compound; symmetry; system; measured; functional; remark; result
Ga₅InS₂Se₄; Cm, #8; +1.2% (100) biaxial strain; -; MACE-MPA-0+D3(BJ) (machine-learned potential); -; "energy difference ΔE with respect to the unstrained lattice 1.219 meV atom⁻¹; mean in-plane stress (negative in compression) 0.632 GPa"
MnCoPdNi; Pmm2; -; -; PBE; -; "a-axis length 2.683 Å; unit-cell parameter b 3.606 Å; unit-cell parameter c 5.304 Å; ρ 9.028 g/cm3; ⟨d_NN⟩ 2.499 Å; smallest first-neighbour distance of palladium 2.572 Å"
I₂SSi; C2/m, #12; +3% axial strain in the [010] direction; -; rVV10; -; "a-axis length 14.78 Å; unit-cell parameter b 3.751 Å; unit-cell parameter c 10.87 Å; ρ 4.010 g/cm3; ⟨d_NN⟩ 2.442 Å; smallest first-neighbour distance of sulfur 2.073 Å"
Ge₂Sc₂Te₅; P3̄m1, #164; 14% unlike-species pairs, P3̄m1 ordering; -; vdW-DF-cx; -; V/N 28.3 Å^3/atom
ordered HgS₀.₇₅Te₀.₂₅; I4̄2m, #121; +2.4% (001) biaxial strain; -; PBE; -; calculated energy gap 0.00 eV
stannite Cu2CdSnS4; I-42m; +2.4% biaxial strain in the (001) plane; "unstrained Cu2CdSnS4 (stannite, I-42m): density 4.778 g/cm³ (300 K, X-ray); unstrained Cu2CdSnS4 (tetragonal, I-42m): a = 5.581 Å"; r2SCAN; -; "a-axis length 5.719 Å; unit-cell parameter c 10.53 Å; ρ 4.693 g/cm3; ⟨d_NN⟩ 2.373 Å; smallest first-neighbour distance of tin 2.443 Å; longest center-to-vertex distance in the Sn coordination polyhedron 2.443 Å"
BaP₂Pd₂; P4/mmm, #123; lattice parameters set to BaPd₂As₂ values; -; PBEsol; -; "⟨d_NN⟩ 2.625 Å; mean bond length between the P site and its 6 nearest neighbours 2.581 Å"
1T-Te₂W; -; -; -; LDA; doubtful: it includes the strain energy of another functional's geometry; energy difference ΔE with respect to the trigonal prismatic 2H phase 185.7 meV atom⁻¹
SSe₂Sn₆Te₃; C2/m, #12; -1% (001) biaxial strain; -; PET-OMAD-S (machine-learned potential); -; "energy difference ΔE with respect to the unstrained lattice 0.875 meV atom⁻¹; mean in-plane stress (negative in compression) -0.481 GPa"
Pb₃Sr; Pm3̄m, #221; -; -; MACE-MPA-0 (machine-learned potential); -; formation enthalpy -0.35 eV per atom
Al3SbPAs; P3m1; -; -; PET-OMAD-S+D3(BJ) (machine-learned potential); -; compression modulus 69 GPa
GeN₃O₂Y₃; Fmm2, #42; +1.5% biaxial strain in (001), no Poisson relaxation; -; PBEsol; -; effective mass of electrons 0.66 m₀
AsBInSb; R3m, #160; -; -; PET-MAD-S 1.6 (machine-learned potential); -; "Voigt–Reuss–Hill shear modulus 41.71 GPa; Young's modulus (Voigt–Reuss–Hill average) 103.4 GPa; C11 116.7 GPa; C12 31.75 GPa; C13 35.13 GPa; C33 167.2 GPa"
Cs2PtH3F3; Fmm2; -; -; PBEsol; -; "transverse sound velocity v_t of the polycrystalline aggregate 1.190 km s⁻¹; Debye temperature (elastic) 149.0 K"
AuGaSe₂; I4̄2m, #121; -; -; PBE; -; density of electronic states g(E) within roughly 0.2 eV on either side of the Fermi level 0.196 states/eV per atom
IrO₅W; Amm2, #38; -; -; PBEsol; -; V/N 13.0 Å^3/atom
CsCl-type AuY; -; -; -; PET-OMat-S (machine-learned potential); -; "Voigt–Reuss–Hill shear modulus 26.44 GPa; Young's modulus (Voigt–Reuss–Hill average) 71.58 GPa; C11 111.4 GPa; C12 66.68 GPa; C44 29.57 GPa; ν_H 0.354"
Pt₃Si₇; Im3̄m, #229; -; -; SevenNet-0 (machine-learned potential); -; formation enthalpy -0.23 eV per atom
MgO; -; atomically thin sheet; -; PBEsol; -; E_vac − E_CBM 1.97 eV
ordered Sn₀.₅₆₂₅Si₀.₄₃₇₅; Cm, #8; -; -; PET-MAD-S 1.6 (machine-learned potential); -; V/N 28.2 Å^3/atom
Si7C; P3m1; +0.8% uniaxial strain along [11-20]; -; r2SCAN; -; DOS at E_F 0.055 states/eV per atom
IrCo3; Pm-3m; -; -; r2SCAN; "doubtful; without LO-TO splitting"; top zone-centre optical mode 236 cm⁻¹
Co2PtNi; Cmmm; -; -; LDA; doubtful: it includes the strain energy of another functional's geometry; formation enthalpy 0.01 eV per atom
In2ScAlN4; Cm; -; -; PBE; -; V/N 14.2 Å^3/atom
orthorhombic GeTe; -; -; GeTe (R3m): formation enthalpy -49.6 kJ/mol (at 298 K); PET-OMat-S (machine-learned potential); doubtful: it includes the strain energy of another functional's geometry; formation enthalpy -0.08 eV per atom
HfTa3O8; Pmmm; -; -; PBEsol; -; longest center-to-vertex distance in the O coordination polyhedron 2.084 Å
Al₈Co₃MgO₁₆; P4̄m2, #115; -; -; PBE+U; -; formation enthalpy -3.00 eV per atom
AgCo₂Sn; Pmm2, #25; -; -; PBEsol; -; V/N 14.3 Å^3/atom
BaPt₅; P6/mmm, #191; -1.5% (0001) biaxial strain; unstrained BaPt5 (CaCu5 type, P6/mmm): a = 5.505, c = 4.342 Å (quenched high-temperature phase), density 16.21 g/cm³ (X-ray density, X-ray powder diffraction); r2SCAN; -; "a-axis length 5.499 Å; unit-cell parameter c 4.367 Å; ρ 16.16 g/cm3; ⟨d_NN⟩ 2.779 Å; smallest first-neighbour distance of platinum 2.700 Å; longest center-to-vertex distance in the Pt coordination polyhedron 2.750 Å"
CoNi3Si4; R3; +2% uniaxial strain along [0001], other dimensions held; -; PBEsol; -; "density of electronic states g(E) within roughly 0.2 eV on either side of the Fermi level 0.299 states/eV per atom; energy difference ΔE with respect to the unstrained lattice 4.402 meV atom⁻¹; tension-positive uniaxial stress 6.213 GPa"
SrI2; Pnma; +1.5% uniaxial strain along [100], other dimensions held; -; PET-MAD-S 1.6 (machine-learned potential); -; "energy difference ΔE with respect to the unstrained lattice 0.839 meV atom⁻¹; tension-positive uniaxial stress 0.396 GPa"
PbTe₃Tl₄; I4/mcm, #140; +2.25% (001) biaxial strain; unstrained PbTe3Tl4 (tetragonal, I4/mcm): band gap 0.19 eV (single crystal, ellipsometry / UV-vis diffuse reflectance); PBE0; -; calculated energy gap 1.35 eV